[PBE+D3(BJ)] BaAuTeF [P4/nmm]: volume = 24.0 Å³/atom
[GGA-PBEsol] Mg2CdO3 [C2/m], -1.5% (100) biaxial strain: volume = 10.5 Å³/atom
[LDA] CdSn3O4 [P4mm]: volume = 16.1 Å³/atom
[GGA-PBE] NaLiSe [F-43m]: volume = 22.8 Å³/atom
[GGA-PBEsol] YPt5 [P6/mmm]: volume = 17.7 Å³/atom
[r²SCAN] HfZr2MoC2N2 [Cm]: volume = 12.4 Å³/atom
[GGA-PBEsol] FeCo2NiB4 [Amm2], +1.2% uniaxial strain along [001]: volume = 7.7 Å³/atom
[GGA-PBEsol] NbVN2 [Imm2]: volume = 9.6 Å³/atom
[r²SCAN+D3(BJ)] sodium (Na) [Im-3m]: volume = 37.1 Å³/atom [observed: volume 39.49 Å³/atom (293 K, diffraction)]
[LDA] Ge2SiC [P-6m2] (remark: doubtful: it relaxed to a cell whose proportions differ from the given one's by over 8%): volume = 19.4 Å³/atom
[GGA-PBEsol] beta-K2Hg3Sn2S8: volume = 27.5 Å³/atom [observed: K2Hg3Sn2S8 (Aea2): volume 27.20 Å³/atom (293 K, diffraction)]
[PET-OMAD-S (machine-learned potential)] FeB-type zirconium monosilicide, -1.5% (010) biaxial strain: volume = 17.0 Å³/atom [observed: unstrained ZrSi (Pnma): volume 17.41 Å³/atom (diffraction)]
[rigid-ion Morse (force field)] scandia (Sc2O3) [C2/m]: volume = 12.2 Å³/atom [observed: Sc2O3 (Ia-3): volume 11.96 Å³/atom (diffraction)]
[GGA-PBEsol] cubic hafnium(IV) nitride: volume = 10.4 Å³/atom [observed: volume 10.75 Å³/atom (diffraction)]
[SCAN] AlBP2 [R3m]: volume = 15.9 Å³/atom
[SevenNet-l3i5 (machine-learned potential)] MgZn2O3 [Imm2], +1% biaxial strain in the (001) plane: volume = 12.4 Å³/atom
[LDA] TiMoSe2Te2 [P3m1]: volume = 22.3 Å³/atom
[PET-OMat-S (machine-learned potential)] CdHg2Te3 [Imm2]: volume = 36.8 Å³/atom
[LDA] Mg2MoN2Cl [P-6m2]: volume = 12.9 Å³/atom
[PET-OMat-S (machine-learned potential)] Sc2AsPO8 [I-4m2], -1.5% (001) biaxial strain: volume = 11.2 Å³/atom
[EAM (force field)] Co3Pt2Ni3 [P4mm]: volume = 11.6 Å³/atom
[r²SCAN] orthorhombic perovskite barium zirconium sulfide: volume = 24.8 Å³/atom
[PET-OMat-S (machine-learned potential)] HfPd2NiSi4 [Pm]: volume = 15.1 Å³/atom
[PET-OMat-S (machine-learned potential)] InGaAlN3 [P3m1]: volume = 12.8 Å³/atom
[PET-MAD-S 1.6 (machine-learned potential)] Ni3Al4 [R-3m]: volume = 13.0 Å³/atom
[SevenNet-l3i5 (machine-learned potential)] Co2FeAl [Fm-3m]: volume = 11.6 Å³/atom
[PET-OMat-S+D3(BJ) (machine-learned potential)] β-Sb2Te3 [C2/m]: volume = 31.0 Å³/atom [observed: Sb2Te3 (R-3m): volume 31.24 Å³/atom (diffraction)]
[GGA-PBE] Cs2TlBiI6 [Fm-3m]: volume = 53.1 Å³/atom
[LDA] B2NP [P3m1], +1% (11-20) biaxial strain: volume = 8.7 Å³/atom
[rigid-ion Morse (force field)] titania-II: volume = 10.4 Å³/atom [observed: TiO2 (P42/mnm): volume 10.41 Å³/atom (diffraction)]
[GGA-PBEsol] ordered In0.75Al0.25Sb [Pm]: volume = 33.0 Å³/atom
[GGA-PBE] PbCd2F6 [I4/mmm], +3% (001) biaxial strain: volume = 15.5 Å³/atom